Calculated properties

Within CHGNet 0.3.0 (machine-learned potential), Ti4H5 (P-42m) (+3% biaxial strain in the (001) plane) is found to have a V/N of 9.1 Å³ per atom.
A two-dimensional (2D) nanosheet of Br6 Ga1 Sb1 was studied in PBEsol+D3(BJ), where its electron affinity (EA) equals 4.57 eV.
Cu1 N2 Ti1 Tl1 (P4̄m2) was studied in PBEsol, where its density ρ equals 7.123 g/cc, its average nearest-neighbor distance equals 2.168 Å, its a-axis length equals 3.586 Å, its c equals 6.232 Å and its average distance from the Tl site to its 10 nearest neighbors equals 3.209 Å.
When In1 P1 (F-43m) is measured, the band gap is 1.34 eV (zinc blende, 300 K). In1 P1 was studied in MS2, where its calculated minimum direct band gap equals 1.033 eV.
Within MACE-MPA-0 (machine-learned potential), WNbIr2O8 (Pmmm) is found to have a lowest ω_opt(Γ) (< 0 if imaginary) of -140.5 cm^-1.
Within PBE, Co1 Se1 (P6₃/mmc) (keeping the TiSe lattice) is found to have a density of states N(E) averaged over approximately EF ± 0.2 eV of 1.509 states/eV per atom, an avg. Fermi velocity vF of 1.754 10⁵ m/s, a spin polarization near the Fermi level of -48.99 % and a largest single-site spin moment (m_max) of 0.928 μ_B.
Within PBEsol, AgCuSn2 (Pnnm) is found to have an E_f of -0.01 eV atom⁻¹.
Within MACE-MPA-0 (machine-learned potential), C3 Hf1 Si2 (P3m1) is found to have an E_f of -0.02 eV atom⁻¹.
Within MACE-MPA-0 (machine-learned potential), Cd1 Mg1 S3 Zn1 (P3m1) is found to have a V/N of 23.2 Å³ per atom.
Within PBE+D3(BJ), Cu1 F2 H2 Lu1 (R3m) is found to have a density ρ of 5.913 g/cc, an average nearest-neighbor distance of 2.033 Å, an a-axis length of 3.486 Å, a c of 22.30 Å and an average distance from the Cu site to its 3 nearest neighbors of 2.028 Å.
Within PBEsol, Hf1 O8 Si2 Zr1 (I4̄m2) (at 10 GPa) is found to have an a-axis length of 6.484 Å, a c of 5.904 Å, a density ρ of 6.073 g/cc, an average nearest-neighbor distance of 1.689 Å, a shortest center-to-vertex distance in the Hf coordination polyhedron of 2.071 Å and a longest Hf bond length in the first coordination shell of 2.229 Å.
Experiment gives unstrained TiO2 (anatase, I41/amd) a band gap of 3.2 eV. Within GW (G₀W₀@PBE), anatase TiO₂ (applied [100]–[001] shear of +1.5%) is found to have a calculated bandgap energy of 3.59 eV.
Within PET-MAD-S 1.6 (machine-learned potential), a two-dimensional (2D) nanosheet of ordered W₀.₅Mo₀.₅O₃ (-0.75% equibiaxial in-plane strain) is found to have an E_strain of 1.746 meV/atom and an average in-plane stress σ2D (+ tensile, − compressive) of -2.152 N/m.
Within LDA, Fe1 Ta1 Te4 (P2/m) is found to have a density of states N(E) averaged over approximately EF ± 0.2 eV of 0.693 states/eV per atom, a spin polarization near the Fermi level of -25.74 % and a largest single-site spin moment (m_max) of 1.215 μ_B.
Ni1 P1 Tm1 (F4̄3m) was studied in PBEsol, where its total magnetic moment per atom equals 0.61 μB per atom.
Within MACE-MPA-0 (machine-learned potential), Ca1 Sc1 Si1 (P4/nmm) is found to have an elastic stiffness coefficient c44 of 32.06 GPa, a Hill-averaged Poisson ratio of 0.236, a longitudinal wave speed cL in a polycrystal of 5.718 km s⁻¹, a S-wave velocity of the polycrystalline material of 3.361 km s⁻¹ and a θD from the mean sound velocity of 383.2 K.
Within PET-MAD-S 1.6 (machine-learned potential), Ge3 N8 Pb1 Si2 (Pm) (ε_[010] = -2.4%, uniaxial) is found to have an E_strain of 8.527 meV/atom and a σ_uniaxial (tensile > 0) of -9.340 GPa.
Within PET-OMat-S (machine-learned potential), Ni3Cu3Sn2 (R-3m) (remark: without LO-TO splitting) is found to have a highest optical phonon frequency at Γ of 215 cm^-1.
Pb2SiGeN4 (P3m1) (+1% biaxial strain in the (0001) plane) was studied in HSE06@PBE, where its calculated bandgap energy equals 1.50 eV.
Mo2 Se8 V1 W1 (P6̄m2) (under biaxial strain of +1.5% in the (0001) plane, other dimensions fixed) was studied in PBE+D3(BJ), where its calculated bandgap energy equals 0.00 eV.
Sr3Fe2TeO9 (P-3m1) was studied in PBE+U, where its a-axis length equals 5.641 Å and its c equals 6.945 Å.
Cd5 Hg2 Se1 Te6 (Imm2) was studied in PBE, where its V/N equals 35.4 Å³ per atom.
Within PBEsol, C1 N4 Ti3 V2 (R3m) (at 3 GPa) is found to have a calculated bandgap energy of 0.00 eV.
rock-salt TiN (Fm-3m) (+1.5% biaxial strain in the (001) plane, other dimensions held) was studied in LDA, where its density of states N(E) averaged over approximately EF ± 0.2 eV equals 0.410 states/eV per atom, its avg. Fermi velocity vF equals 7.199 10⁵ m/s, its E_strain equals 10.17 meV/atom and its average in-plane stress (σxx + σyy)/2 (tensile > 0) equals 11.35 GPa.